GGA-PBE predicts that antiperovskite Sc3SnC has a min. optical phonon freq. at Γ (imag. as negative) of 142.2 cm^-1. GGA-PBE gives B2NP (R3m) (ε_biax = +3% in the (0001) plane) a min. optical phonon freq. at Γ (imag. as negative) of 293.3 cm^-1. SevenNet-l3i5 (machine-learned potential) gives YGaAl2N4 (P-42m) a min. optical phonon freq. at Γ (imag. as negative) of 146.7 cm^-1. As measured, CdI2 (phase not stated) has an electronic permittivity of 4.6 (in the basal plane, infrared reflectivity), a refractive index of 2.7 (at 600 nm) and a size of the birefringence of 0.3 (single crystal, at 400 nm, approximate, uniaxial negative, near absorption threshold). PBE+D3(BJ) predicts that CdI2 (R-3m) has a min. optical phonon freq. at Γ (imag. as negative) of 52.22 cm^-1, an average ε∞ of 5.311, an isotropically averaged refractive index n(λ → ∞) of 2.304 and an optical anisotropy Δn (ne − no) of -0.185. SevenNet-l3i5 (machine-learned potential) predicts that W3RuCN3 (P3m1) has a min. optical phonon freq. at Γ (imag. as negative) of -34.89 cm^-1. GGA-PBEsol predicts that SnSiO4 (Cmmm) (ε_biax = +2% in the (001) plane) has a min. optical phonon freq. at Γ (imag. as negative) of 146.9 cm^-1, an average ε∞ of 4.170 and an isotropically averaged refractive index n(λ → ∞) of 2.042. In the lab, ZrO2 (tetragonal, P42/nmc) shows a refractive index of 2.05 (film, visible region, approximate). In the lab, unstrained ZrO2 (baddeleyite, P21/c) shows a size of the birefringence of 0.07 (greatest minus least index). In the lab, unstrained ZrO2 (tetragonal, P42/nmc) shows an electronic permittivity of 4.9 (average over directions). GGA-PBEsol predicts that tetragonal ZrO2 (ε_biax = -1% in the (001) plane) has a min. optical phonon freq. at Γ (imag. as negative) of 136.8 cm^-1, an average ε∞ of 5.584, an isotropically averaged refractive index n(λ → ∞) of 2.363 and an optical anisotropy Δn (ne − no) of -0.102. GGA-PBE predicts that BiRuO3 (R3c) has a min. optical phonon freq. at Γ (imag. as negative) of 74.55 cm^-1. GGA-PBE predicts that CsLiH4SO5 (Cm) has a min. optical phonon freq. at Γ (imag. as negative) of 42.44 cm^-1, an average ε∞ of 2.421 and an isotropically averaged refractive index n(λ → ∞) of 1.556. PET-OMAD-S+D3(BJ) (machine-learned potential) predicts that Ag2AlGaS4 (I-4) has a min. optical phonon freq. at Γ (imag. as negative) of 26.97 cm^-1. rigid-ion Morse (force field) gives cubic perovskite BaTiO3 (ε_biax = +1% in the (001) plane) a min. optical phonon freq. at Γ (imag. as negative) of 188.8 cm^-1. PET-OMat-S (machine-learned potential) gives TiTa6 (R-3) a min. optical phonon freq. at Γ (imag. as negative) of 60.74 cm^-1. PET-OMAD-S+D3(BJ) (machine-learned potential) predicts that TaAs2 (C2/m) (ε_biax = -0.8% in the (010) plane) has a min. optical phonon freq. at Γ (imag. as negative) of 126.2 cm^-1. MACE-MPA-0 (machine-learned potential) gives YFe3AlSi (P63/mmc) a min. optical phonon freq. at Γ (imag. as negative) of 68.63 cm^-1. GGA-PBE gives 2H delafossite CuGaO2 a min. optical phonon freq. at Γ (imag. as negative) of 52.63 cm^-1, an average ε∞ of 5.899 and an isotropically averaged refractive index n(λ → ∞) of 2.429. Experimentally, TeO2 (P41212) has an electronic permittivity of 5.38 (alpha, tetragonal paratellurite, single crystal, along c, 300 K, FT-IR reflectance), a refractive index of 2.35 and a size of the birefringence of 0.16 (paratellurite, single crystal, at 589 nm). GGA-PBEsol gives α-TeO2 a min. optical phonon freq. at Γ (imag. as negative) of 63.84 cm^-1, an average ε∞ of 6.148, an isotropically averaged refractive index n(λ → ∞) of 2.479 and an optical anisotropy Δn (ne − no) of 0.175.